Simulation summary

When cubic Ba4O3 [No. 215] (+3.6% biaxial strain in the (111) plane, other dimensions held) is calculated with HSE06, the calculated minimum direct energy gap is 0.620 eV, the strain energy Es is 19.30 meV/atom and the average of the two in-plane principal stresses (tension taken as positive) is 2.524 GPa.
We ran PBEsol on tetragonal ordered In0.5Al0.5Sb0.25As0.75 [No. 115] (+1.5% uniaxial strain along [001], other dimensions held) and found that its calculated minimum direct energy gap is 0.170 eV.
When orthorhombic Al6PAs5 [No. 21] (-0.75% biaxial strain in the (001) plane) is calculated with r2SCAN, the strain energy Es is 0.996 meV/atom and the average of the two in-plane principal stresses (tension taken as positive) is -0.948 GPa.
We ran MACE-MPA-0 (machine-learned potential) on tetragonal PbSiO4 [No. 82] and found that its formation energy is -1.81 eV per atom.
When trigonal BaZnO2 (barium zincate) [No. 152] (-3.6% uniaxial strain along [0001]) is calculated with MACE-MPA-0+D3(BJ) (machine-learned potential), the V/N is 17.0 Å³/atom. Measurements on unstrained BaZnO2 (P3121) find a volume of 17.00 Å³/atom (diffraction).
When orthorhombic Pd2Si (palladium silicide) [No. 71] is calculated with r2SCAN, the V/N is 14.0 Å³/atom. Measurements on Pd2Si (P-62m) find a volume of 13.94 Å³/atom (diffraction).
We ran HSE06 on tetragonal VMo5Ge2 [No. 115] and found that its V/N is 14.5 Å³/atom.
We ran DSH+SOC on triclinic Pb2GeO4 (lead orthogermanate) [No. 1] and found that its calculated minimum direct energy gap is 3.226 eV.
We ran MS2 on orthorhombic ordered BaSn0.5Ge0.5 [No. 38] and found that its V/N is 36.1 Å³/atom.
We ran PBE0 on FrCsKLaI6 [F-43m] (remark: doubtful: the cell and its end members may not have kept one structure) and found that its alloy formation enthalpy from the Fm-3m parent compounds Fr2KLaI6 and Cs2KLaI6 is 0.004 meV/atom.
We ran HSE06 on tetragonal Mn2RuAl3 [No. 123] and found that its magnetic moment per atom is 1.29 μ_B/atom.
We ran PBEsol on chalcopyrite CdSnP2 [I-42d] and found that its V/N is 24.9 Å³/atom.